## Mn₂P (space group P6₃/mmc)
optB88-vdW results
cell volume per atom: 12 Å³/atom
experiment: Mn2P (P-62m): volume 12.26 Å³/atom (diffraction)

## WCuSr₂O₆ (space group C2/m)
OFR2 results
magnetic moment per atom: 0.1 Bohr magnetons per atom

## HgLiRbSe₂ (space group I4̄m2)
DFT-LDA results
remark: without LO-TO splitting
highest Γ-point phonon frequency: 314 1/cm

## TaAlPb₂O₆ (space group P4/mmm), P4/mmm chemical order, 67% hetero-pairs
PET-OMAD-S (machine-learned potential) results
energy relative to the Fm3̄m ordering: 38.84 meV atom⁻¹

## NaHSe (space group Ama2)
optB88-vdW results
highest phonon frequency at q = 0 for the cell used in the calculation: 2212 1/cm
energy per atom referenced to the P4/nmm structure: -18.91 meV atom⁻¹

## vacancy-ordered double perovskite Rb2SeBr6 (space group Fm-3m), +1.2% uniaxial strain along [111]
HSE results
unit-cell parameter a: 10.77 Å
density: 3.880 g/cc
mean nearest-neighbor separation: 2.838 Å
shortest bond length from Rb to its first coordination sphere: 3.790 Å
maximum first-shell Rb–neighbour separation r_max: 3.838 Å
average strain perpendicular to the loading direction: -0.288 %

## FeS (space group P-6m2), at 6 GPa
r²SCAN results
remark: not the ground state
electronic DOS in a window of about ±0.2 eV centered on the Fermi energy: 0.603 states/eV per atom
⟨vF⟩: 2.541 10⁵ m/s
spin polarization near EF: -10.45 %
maximum spin magnetic moment on a single atom: 3.418 μ_B
experiment: FeS (hexagonal) at ambient pressure: ordered moment 4 μB (for Fe, neutron diffraction)

## orthorhombic TaLaO₄
HLE17 results
theoretical bandgap energy: 2.9 eV

## Al₄Ga₂P₃As₃ (space group P3m1)
DFT-LDA results
ΔHf: -0.5 eV per atom

## AlCoPt (space group C2/m)
GGA-PBEsol results
density: 12.05 g/cc
mean nearest-neighbor separation: 2.548 Å
unit-cell parameter a: 8.025 Å
lattice constant b: 3.834 Å
c-axis lattice parameter: 5.157 Å
∠(a, c) of the conventional cell: 102.7 deg

## SnPt₂U (space group P6₃/mmc), (0001) in-plane biaxial strain of +2.4%, no out-of-plane cell relaxation
PBEsol+SOC results
remark: doubtful
magnetic moment per atom: 0.2 Bohr magnetons per atom

## CdZn2S2Se (space group R3m)
CAM-B3LYP results
theoretical bandgap energy: 4.6 eV

## Ta₈V (space group I4/mmm), at the lattice parameters of VMo₈
DFT-LDA results
electronic DOS in a window of about ±0.2 eV centered on the Fermi energy: 1.147 states/eV per atom

## chalcopyrite GaCuS₂, (110)-plane biaxial strain: -2.4%
GGA-PBEsol results
cell volume per atom: 18 Å³/atom
experiment: unstrained GaCuS2 (I-42d): volume 18.75 Å³/atom (diffraction)

## V₂ZrSe₄Te₂ (space group P3m1)
rev-vdW-DF2 results
theoretical bandgap energy: 0.0 eV

## GeSiC (space group I4₁md)
GGA-PBEsol results
electronic DOS in a window of about ±0.2 eV centered on the Fermi energy: 0.239 states/eV per atom